compound & symmetry & system & theory & remark & result & experimental value \\
\hline
ZnMg₂O₃ & #164 & +0.8% uniaxial strain along [1-100] & MACE-MPA-0 (machine-learned potential) & - & energy relative to the unstrained cell 0.457 meV/atom; uniaxial stress, positive in tension 1.852 GPa & - \\
ZrPI & - & sheet, +2% biaxial strain in its plane & DFT (r2SCAN) & doubtful & ionization potential 6.82 eV & - \\
Mo₂SSeTe₂ & #8 & - & DFT (LDA) & - & theoretical smallest direct gap 0.731 eV & - \\
NiCoMn₂Sb₂ & #160 & +1.6% biaxial strain in the (11-20) plane & DFT-PBE & doubtful: the average over energy may be far from the value at the Fermi level itself, and can even change the other way & density of states within about 0.2 eV of the Fermi level 0.422 states/eV per atom; spin polarisation near the Fermi level 75.96 % & - \\
HfSiSe (hafnium silicon selenide) & #129 & -1% biaxial strain in the (001) plane & DFT (r2SCAN) & - & volume 19.0 Å³ per atom & unstrained HfSiSe (P4/nmm): volume = 18.27 Å³/atom (diffraction) \\
Mo₂S₃Se & #12 & +1.6% biaxial strain in the (100) plane, other dimensions held & DFT (LDA) & doubtful & mean electron mass 0.65 electron masses & - \\
ZnSn₂CdO₄ & #44 & at 6 GPa & r2SCAN+D3(BJ) & - & mean electron mass 0.67 electron masses & - \\
Ni2AuSn & Fm-3m & - & revPBE & - & volume 15.0 Å³ per atom & - \\
NbScH₂ & #47 & - & DFT-PBE & without LO-TO splitting & top optical phonon 1406 cm⁻¹ & - \\
VNb₄C₂N₃ & #187 & - & PET-MAD-S 1.6 (machine-learned potential) & - & bulk modulus 251 GPa & - \\
BiSbI & #8 & - & PBE+D3(BJ) & - & volume 34.6 Å³ per atom & - \\
Al₂SiGeO₇ & #8 & - & DFT-PBEsol & - & volume 10.5 Å³ per atom & - \\
MoW₃Se₈ & #25 & at 1.5 GPa & GFN1-xTB (tight binding) & - & theoretical smallest direct gap 1.315 eV & - \\
MoWN₂ & #25 & -0.75% uniaxial strain along [010] & DFT-PBEsol & - & lowest optical phonon at the zone centre (negative if imaginary) 116.4 cm⁻¹ & - \\
Sn₄IrLa₂ & #38 & - & DFT-PBE & - & theoretical band gap 0.00 eV & - \\
15R-ZnS & R3m & - & B3LYP & - & theoretical band gap 3.78 eV & ZnS (sphalerite, F-43m): band gap = 3.6 eV (at Γ) \\
Li3Ag2F5 & Immm & -0.8% biaxial strain in the (001) plane & DFT (r2SCAN) & - & hole mass (harmonic mean over directions) 2.213 m_e & - \\
ScGaIn₄N₆ & #8 & on the lattice of In4GaAlN6 & DFT-PBEsol & - & mean electron mass 0.17 electron masses & - \\
NbSSe & - & sheet, -1% biaxial strain in its plane & DFT-PBE & - & density of states within about 0.2 eV of the Fermi level 0.910 states/eV per atom; energy relative to the unstrained cell 2.984 meV/atom; mean in-plane stress, positive in tension -1.367 N/m & - \\
SnSi₅C₆ & #156 & - & GFN1-xTB (tight binding) & - & lowest optical phonon at the zone centre (negative if imaginary) 80.10 cm⁻¹ & - \\
Zn₂SiGeAs₄ & #7 & - & DFT (LDA) & - & energy of formation -0.14 eV per atom & - \\
BiSb₃Se₆ & #160 & - & DFT (LDA) & - & energy of formation -0.25 eV per atom & - \\
In₂AlScO₆ & #146 & -1.2% biaxial strain in the (10-10) plane & PET-OMAD-S (machine-learned potential) & - & volume 11.1 Å³ per atom & - \\
R8 silicon & #148 & - & DFT-PBEsol & doubtful & elastic Debye temperature 625.2 K & Si (Fd-3m): Debye temperature = 645 K (single crystal, 280 K) \\